DFT results

Formula & Space group & System & Functional & Remark & Average volume per atom [A^3/atom] & experiment \\
\hline
Lu$_{2}$Ba$_{3}$O$_{7}$ & #139 & (110)-plane biaxial strain: +1% & hybrid DFT (HSE06) & - & 17.1 & - \\
Pb2Fe2OS2F2 & I4/mmm & - & PET-OMat-S (machine-learned potential) & - & 17.3 & - \\
Cu$_{4}$AgRh & #123 & - & HISS & - & 13.2 & - \\
Li2CdZnAs2 & R3m & - & DFT (PBEsol) & - & 18.6 & - \\
pyrite-type tin dioxide & - & - & HISS & - & 10.7 & SnO2 (P42/mnm): volume 11.91 Å³/atom (diffraction) \\
CoFe$_{2}$Si & #12 & - & hybrid DFT (HSE06) & doubtful & 12.2 & - \\
6H-silicon carbide & #186 & (0001)-plane biaxial strain: +0.8% & PET-OMat-S (machine-learned potential) & - & 10.6 & unstrained SiC (6-layer polytype, P63mc): volume 10.36 Å³/atom (diffraction) \\
AuSn2 & C2/c & - & DFT (r2SCAN) & - & 23.9 & AuSn2 (Pbca): volume 23.88 Å³/atom (diffraction) \\